mTASK gives thortveitite (Sc2Si2O7) (ε_[001] = +0.5%, uniaxial) a calculated smallest direct gap of 6.339 eV.
r²SCAN predicts that ZrSi2-type HfGe2 (ε_[001] = -2%, uniaxial) has a lattice constant a of 3.810 Å, a lattice constant b of 15.13 Å, a lattice constant c of 3.678 Å, a density of 10.15 g/cm³, a mean distance to the nearest neighbour of 2.652 Å and a shortest distance from Ge to its first shell of neighbours of 2.564 Å. In experiments on HfGe2 (Cmcm), a = 3.793 Å (polycrystal, powder X-ray diffraction, on the paper's own axes).
PBEsol+DMFT predicts that the Mg-Sr-Rh compound MgSrRh4 (space group No. 216) has a largest lasting moment of a d shell in the paramagnet of 0.150 μB, a largest instantaneous moment of a d shell of 1.183 μB and a mass enhancement of the quasiparticles of 1.269.
HSE06 gives Mg4TeO3 (space group No. 186) a calculated band gap of 3.5 eV.